Computed values

We ran DFT-PBEsol on PtCoGeSi (Pmn21, orthorhombic) and found that its cell volume per atom is 14 Å³/atom.

We ran PBE+D3(BJ) on HgPbF6 (P4/mmm, tetragonal) and found that its cell volume per atom is 21 Å³/atom.

When Pb2SnTiO6 (Pmm2) is calculated with DFT (r2SCAN), the cell volume per atom is 13 Å³/atom.

When spinel MgRh2O4 is calculated with DFT (r2SCAN), the cell volume per atom is 11 Å³/atom. In the lab, it shows a volume of 11.08 Å³/atom (diffraction).